Simulation summary

Cd3Be3SSe5 (P3m1), biaxial ε_∥ = -3%, (0001) plane by PBE → unit cell dimension a 3.830 angstrom, cell length c 20.39 angstrom, ρ_calc 5.071 g/cc, mean NN distance 2.330 angstrom, shortest Se–neighbor distance in the first coordination shell 2.205 angstrom, longest Se–X distance (X = first-shell neighbor) 2.630 angstrom
TiN, biaxial ε_∥ = +1%, (110) plane by LDA (VWN) → average DOS within approximately ±0.2 eV of the Fermi level 0.414 states/eV per atom, Fermi-surface average of v_F 7.103 10⁵ m/s
Ge3Si3N8 (Imm2), biaxial ε_∥ = -1%, (001) plane by PBEsol → strain energy 2.783 meV/atom, mean in-plane stress σ_∥ (positive = tensile) -4.844 GPa
Au3Pd2Cu2Al2 (P3m1), +1.5% uniaxial strain along [0001] by EAM (force field) → strain energy 1.296 meV/atom, longitudinal stress in uniaxial tension (+) or compression (−) 1.750 GPa
C3Si5 (Cmm2) by SCAN → average DOS within approximately ±0.2 eV of the Fermi level 0.339 states/eV per atom
Ge3Sb4 (P63/m) by PET-MAD-S 1.6 (machine-learned potential) (remark: without LO-TO splitting) → highest optical phonon frequency at Γ 219 cm-1
In2GaAlP2As2 (Pm) by PBE → cell volume per atom 24.9 A^3/atom
AlN (P63/mmc) by PBE → cell volume per atom 8.6 A^3/atom [observed: AlN (P63mc): volume = 10.43 Å³/atom (diffraction)]
Cs2TeCl3Br3 (R3m) by PBE → orientationally averaged effective hole mass (harmonic average) 1.741 m₀
NaZnGa8 (C2/m) by PBEsol (remark: doubtful) → average DOS within approximately ±0.2 eV of the Fermi level 0.284 states/eV per atom
HfMoC (Pnma) by MACE-MPA-0 (machine-learned potential) (remark: without LO-TO splitting) → highest optical phonon frequency at Γ 510 cm-1
CO2 (P3121), at 5 GPa by PBE → unit cell dimension a 4.028 angstrom, cell length c 4.594 angstrom, ρ_calc 3.397 g/cc, mean NN distance 1.396 angstrom, mean bond length between the C site and its 4 nearest neighbours 1.399 angstrom [observed: CO2 (cubic, Pa-3) at ambient pressure: density = 1.56 g/cm³ (194 K)]
Hf5Al2C3 (R-3m), at 4 GPa by PET-OMAD-S (machine-learned potential) → cell volume per atom 15.1 A^3/atom
HfZrSi2O8 (I-4m2), biaxial ε_∥ = +1%, (110) plane by MACE-MPA-0 (machine-learned potential) → strain energy 2.189 meV/atom, mean in-plane stress σ_∥ (positive = tensile) 3.146 GPa
GaAlN2 (R-3m), (0001) biaxial strain, ε_∥ = +2%, ε_⊥ = 0 by PW91 → theoretical VBM–CBM gap 1.99 eV
Ag5CuSn2 (Pmm2) by PBE → longest Ag–X distance (X = first-shell neighbor) 3.075 angstrom
RuPdNi2Ge4 (Pm) by LDA → formation energy per atom -0.38 eV/atom
PbAl2HfO6 (Imm2) by WC → CBM effective mass 1.12 m₀
Ba2PbSnO6 (I4/m), at 6 GPa by PET-OMAD-S (machine-learned potential) → cell volume per atom 14.3 A^3/atom
ScIn2GaO6 (R3), -3.6% biaxial strain in the (0001) plane by SevenNet-l3i5 (machine-learned potential) (remark: without LO-TO splitting) → highest optical phonon frequency at Γ 645 cm-1
Os (P63/mmc), +1% biaxial strain in the (11-20) plane by PBEsol (remark: without LO-TO splitting) → highest optical phonon frequency at Γ 211 cm-1
TaNbN2 (Imm2) by MACE-MPA-0 (machine-learned potential) → cell volume per atom 10.9 A^3/atom
AgInS2 (I-42d), on the lattice of AgInSe2 by PBE (remark: without LO-TO splitting) → highest optical phonon frequency at Γ 256 cm-1
CoAuAl3 (P3m1) by MACE-MPA-0 (machine-learned potential) → cell volume per atom 15.4 A^3/atom
TaSe2, sheet by PBEsol → electron work function 5.44 eV
InGaAsSb (R3m), biaxial ε_∥ = +2.4%, (0001) plane by MACE-MPA-0 (machine-learned potential) → cell volume per atom 31.2 A^3/atom
GeSSe (P3m1), on the lattice of SnSSe by LDA (remark: without LO-TO splitting) → highest optical phonon frequency at Γ 308 cm-1
Cd4SSe3 (P3m1) by PBE0@PBE → theoretical VBM–CBM gap 2.18 eV
Al4P3As (Cm) by PBE → frequency of the lowest Γ-point optical mode (negative values denote imaginary frequencies) 91.41 cm-1, ⟨ε_∞⟩ 8.469, directionally averaged long-wavelength refractive index 2.910
VMn2AlO6 (R3) by HSE06 (remark: not the ground state) → maximum atom-resolved spin moment 3.952 Bohr magnetons
Ti2Pt2AlP (R3m) by PBE → theoretical direct band gap 0.664 eV
Cd4S3Se (P3m1) by r2SCAN+D4 → frequency of the lowest Γ-point optical mode (negative values denote imaginary frequencies) 18.57 cm-1